DFT results

Compound & Symmetry & Theory & Remark & Result & experiment \\
\hline
monoclinic Mg2SnSiO6 & Cm & PBEsol & - & electron band mass 0.40 m_0 & - \\
Na3Bi2 & C2/c & PBEsol & - & V/N 29.8 Å3/atom & - \\
rhombohedral Li2TaNbO6 & R3 & AM05 & doubtful: it includes the strain energy of another functional's geometry & formation enthalpy -2.60 eV per atom & - \\
monoclinic Al4PAsSb2 & Pm & LDA & - & hole effective mass m_h* harmonically averaged over directions 0.331 m_0 & - \\
hexagonal Sc2GaAlO6 & P-6m2 & PBEsol & - & total (electronic + ionic) dielectric constant 21.9 & - \\
HfZr2Cr & Pmmm & PBEsol & - & formation enthalpy 0.27 eV per atom & - \\
CaIrO3-type Ga2O3 & - & r²SCAN+D4 & - & theoretical smallest direct gap 2.424 eV & Ga2O3 (β, C2/m): smallest direct gap = 4.9 eV (ARPES) \\
rhombohedral FeCl2 & R-3m & PBE & - & magnetic moment per atom 1.33 μ_B/atom & saturation moment per atom = 1.467 μB (single crystal, in a saturating field, 4.2 K, saturation magnetisation above the metamagnetic transition) \\